Formula & Symmetry & measured & Theory & Mean atomic volume [Å³ per atom] \\
\hline
tetragonal RuPt$_{2}$ & #139 & - & r2SCAN & 15 \\
triclinic C$_{28}$H$_{22}$Cd$_{3}$O$_{20}$P$_{4}$ & #2 & - & r2SCAN+rVV10 & 10 \\
orthorhombic Li$_{6}$Eu$_{5}$Sn$_{9}$ & #63 & volume 26.21 Å³/atom (293 K, diffraction) & r2SCAN & 26 \\
orthorhombic Ba$_{4}$Rh & #65 & - & r2SCAN+rVV10 & 51 \\
rhombohedral La & #166 & La (Fm-3m): volume 37.30 Å³/atom (diffraction) & r2SCAN & 38 \\
trigonal LiAcSbH & #156 & - & r2SCAN & 21 \\
tetragonal Ca$_{2}$Ni$_{3}$IrP$_{4}$ & #115 & - & r2SCAN & 15 \\
trigonal Rb$_{3}$MgNi$_{2}$F$_{9}$ & #164 & - & r2SCAN+U & 13 \\
cubic ZrCu$_{2}$Zn & #216 & ZrCu2Zn (Fm-3m): volume 14.75 Å³/atom (diffraction) & r2SCAN & 15 \\
hexagonal Fe$_{2}$Pt & #194 & - & r2SCAN & 13 \\
monoclinic C$_{3}$H$_{2}$KN$_{5}$O$_{5}$ & #14 & volume 11.49 Å³/atom (173 K, diffraction) & r2SCAN+rVV10 & 11 \\
tetragonal BaSrCa$_{2}$Rh & #123 & - & r2SCAN & 39 \\
tetragonal Sc$_{2}$Zr$_{2}$CBi$_{2}$ & #139 & - & r2SCAN & 22 \\
Rb3CuMg2Br9 & C2/m & - & r2SCAN+rVV10 & 29 \\
orthorhombic Y$_{3}$Pd$_{4}$As$_{4}$ & #71 & - & r2SCAN & 19 \\
trigonal Sc$_{2}$H$_{2}$Br$_{3}$Cl & #156 & - & r2SCAN+rVV10 & 19 \\